According to r²SCAN, Y2CuTe (space group R3m) has a phonon-limited in-plane resistivity ρab at 300 K of 108.4 μΩ·cm, a phonon-limited electrical resistivity ρc at 300 K of 91.46 μΩ·cm, an EPC constant λ of 0.673 and an electron mean free path (EMFP) at 300 K of 2.271 nm.

At the r²SCAN level, VCrPt4 (space group Pmmm, orthorhombic) (uniaxial [010] strain of -1.5%) (remark: doubtful) shows a lowest optical phonon frequency at Γ (imaginary shown as negative) of 65.99 1/cm.

At the r2SCAN+SOC level, Co2PdSn4 (space group R-3m, rhombohedral) shows a calculated bandgap of 0.00 eV.

At the r²SCAN level, V2W2C3 (space group Imm2, orthorhombic) shows a formation energy from the elements of -0.28 eV/atom.

According to PET-OMAD-S (machine-learned potential), In2SnPb (space group I-4m2, tetragonal) (remark: doubtful: it relaxed to a cell whose proportions differ from the given one's by over 8%) has a volume per atom of 27.1 Å3/atom.

According to PET-OMat-S (machine-learned potential), MoN (space group P63/mmc) has a volume per atom of 10.1 Å3/atom. In experiments on MoN (P63mc), the volume is 10.01 Å³/atom (diffraction).

According to GGA-PBEsol, Heusler TiFe2Sn has a lowest optical phonon frequency at Γ (imaginary shown as negative) of 235.6 1/cm.

According to r²SCAN, α-yttrium trialuminide has a volume per atom of 19.6 Å3/atom.

At the optB88-vdW level, sodium tetrathiophosphate (space group Pmn2_1, orthorhombic) shows a calculated bandgap of 2.76 eV. In experiments on Na3PS4 (P-421c), the band gap is 4.05 eV (powder, UV-vis diffuse reflectance).

At the HSE06 level, Ba2Au3Ga (space group Pmm2, orthorhombic) shows a B0 of 44 GPa.

According to PET-OMAD-S (machine-learned potential), fcc copper has a B0 of 152 GPa. Experimentally, it has a bulk modulus of 140 GPa (cold-drawn).

According to LAK, Y3LuB4 (space group Cm) has a calculated bandgap of 0.00 eV.